DFT results

Li3Fe3PtO8 (R-3m) / DFT (PBEsol) (remark: not the ground state) / spin polarisation in the vicinity of the Fermi level -9.80 % / maximum atom-resolved spin moment 3.721 μB
VSnSe4 (P-3m1), -3.6% biaxial strain in the (0001) plane, other dimensions held / DFT-LDA / spin polarisation in the vicinity of the Fermi level 13.70 % / maximum atom-resolved spin moment 0.790 μB
Cs2CuF4 (I4/mmm), on the lattice of Cs2AgF4 / DFT (PBEsol) / spin polarisation in the vicinity of the Fermi level -99.40 % / maximum atom-resolved spin moment 0.690 μB
cubic perovskite BaRuO3 (Pm-3m), +2% uniaxial strain along [111] / revPBE / spin polarisation in the vicinity of the Fermi level -1.38 %
KFe2Sb2 (I4/mmm) / DFT (PBE) / spin polarisation in the vicinity of the Fermi level 2.64 % / maximum atom-resolved spin moment 2.187 μB
VPBr, two-dimensional crystal, +2% biaxial strain in its plane / r2SCAN meta-GGA (remark: doubtful) / spin polarisation in the vicinity of the Fermi level -40.18 %
Ta2Cr3NbC6 (Pmmm), +0.75% uniaxial strain along [010] / DFT (PBEsol) / spin polarisation in the vicinity of the Fermi level 39.70 % / maximum atom-resolved spin moment 1.921 μB / elastic strain energy 0.948 meV/atom / uniaxial stress (tension positive) 4.354 GPa
CrW3N4 (R-3m) / DFT (PBE) / spin polarisation in the vicinity of the Fermi level 15.35 %
LiCr2O4 (Fd-3m) / DFT (PBEsol) (remark: doubtful) / spin polarisation in the vicinity of the Fermi level 98.68 %
MoZrTaS6, sheet, on the lattice of MoZrTaSe6 / DFT (PBEsol) (remark: doubtful) / spin polarisation in the vicinity of the Fermi level 8.77 %
KCuVN2 (P-4m2), -1.5% biaxial strain in the (001) plane / r2SCAN meta-GGA (remark: doubtful) / spin polarisation in the vicinity of the Fermi level 87.54 % / maximum atom-resolved spin moment 1.099 μB
B20 MnSi (P213), -0.8% uniaxial strain along [111] / DFT-LDA / spin polarisation in the vicinity of the Fermi level -6.29 % / maximum atom-resolved spin moment 0.578 μB / elastic strain energy 0.936 meV/atom / uniaxial stress (tension positive) -3.150 GPa [experimental value: unstrained MnSi (cubic B20, P213): ordered moment = 0.4 μB (for Mn, 0 K)]
CoTi (Pm-3m) / DFT (PBEsol) (remark: doubtful) / spin polarisation in the vicinity of the Fermi level 5.23 % / Hill-averaged shear modulus GH 52.98 GPa / Hill Young's modulus EH 144.8 GPa / maximum atom-resolved spin moment 0.589 μB [experimental value: shear modulus = 54 GPa, Young's modulus = 143 GPa]
post-perovskite NaCoF3 / DFT (PBEsol) / spin polarisation in the vicinity of the Fermi level -100 % / maximum atom-resolved spin moment 2.547 μB [experimental value: NaCoF3 (Pnma): ordered moment = 2.89 μB (for Co, 4 K, powder neutron diffraction)]
Heusler VMn2Al (Fm-3m) / DFT (PBE) (remark: doubtful: the average over energy may be far from the value at the Fermi level itself, and can even change the other way) / spin polarisation in the vicinity of the Fermi level -82.61 %
W4VN5 (I4/m), at 3 GPa / BLYP / spin polarisation in the vicinity of the Fermi level 56.02 %